Computed values

We ran DFT-r2SCAN on Zr4CSb2 (I4/mmm) and found that its incompressibility is 113 GPa.

We ran DFT-PBE on spinel Sn3N4 (Fd-3m) and found that its incompressibility is 160 GPa. In experiments on it, the bulk modulus is 149 GPa (γ, spinel, equation of state).

When CsCl-type ScCd is calculated with DFT-r2SCAN, the incompressibility is 74 GPa.

When EuMg3SiN4 (I41/a) is calculated with DFT-r2SCAN, the incompressibility is 130 GPa.

We ran r2SCAN+rVV10 on tetragonal tin monoxide and found that its incompressibility is 46 GPa. In experiments on it, the bulk modulus is 35 GPa.

We ran DFT-r2SCAN on BeB2O4 (Cc) (no spin) and found that its incompressibility is 244 GPa.

We ran DFT-r2SCAN on YHg (Pm-3m) (spin-paired calculation) and found that its incompressibility is 73 GPa.

When TaMo2C2 (R-3m) is calculated with DFT-r2SCAN, the incompressibility is 300 GPa.

When tungsten diboride (Pmmn) is calculated with DFT-PBE, the incompressibility is 310 GPa. Experimentally, WB2 (P63/mmc) has a bulk modulus of 349 GPa (powder, ultrasonic).

When Mo2Ni3Si (R-3m) is calculated with DFT-r2SCAN, the incompressibility is 267 GPa.

When calcite-type chromium borate is calculated with DFT-PBE, the incompressibility is 192 GPa.

When KHg2TaF6 (Fm-3m) is calculated with DFT-r2SCAN, the incompressibility is 16 GPa.

We ran DFT-r2SCAN on CsPt3In4 (P4/mmm) (spin-paired calculation) and found that its incompressibility is 21 GPa.

We ran r2SCAN+rVV10 on Sr2ZnO2I2 (I4/mmm) and found that its incompressibility is 36 GPa.

When VCuZn2Ga2 (P4/mmm) is calculated with DFT-r2SCAN, the incompressibility is 125 GPa.

We ran DFT-r2SCAN on CrSiP2N6 (C2/c) and found that its incompressibility is 262 GPa.

We ran DFT-r2SCAN on Cr3CoB2 (Fmm2) and found that its incompressibility is 221 GPa.

We ran DFT-r2SCAN on ordered MgSe0.5S0.5 (R-3m) and found that its incompressibility is 72 GPa.

When L21 Ni2MnSn is calculated with DFT-r2SCAN, the incompressibility is 153 GPa.

We ran DFT-r2SCAN on EuNi5InAs2 (P4/mmm) and found that its incompressibility is 100 GPa.

We ran DFT-PBE on Li7NS2 (P-3m1) and found that its incompressibility is 40 GPa.

We ran r2SCAN+rVV10 on NaInTe2 (I-42d) and found that its incompressibility is 20 GPa.

We ran DFT-r2SCAN on hexagonal Laves phase zirconium dialuminide and found that its incompressibility is 122 GPa.

When B2 LuIr (Pm-3m) is calculated with DFT-r2SCAN, the incompressibility is 160 GPa.

When LaCr2Si2C (P4/mmm) is calculated with DFT-r2SCAN, the incompressibility is 142 GPa.

When Gd3PbC (Pm-3m) is calculated with DFT-r2SCAN, the incompressibility is 78 GPa.

When GdP (Fm-3m) is calculated with DFT-r2SCAN, the incompressibility is 85 GPa.

When barium zinc fluoride (Cmcm) is calculated with r2SCAN+rVV10, the incompressibility is 72 GPa.

We ran r2SCAN+rVV10 on Pd2CuZn (I4/mmm) and found that its incompressibility is 178 GPa.

When Tl3TmTe6 (Cm) is calculated with r2SCAN+rVV10, the incompressibility is 31 GPa.

When NbNiB (Cmcm) is calculated with DFT-r2SCAN, the incompressibility is 255 GPa.

We ran DFT-r2SCAN on SrLuCuS3 (Cmcm) and found that its incompressibility is 63 GPa.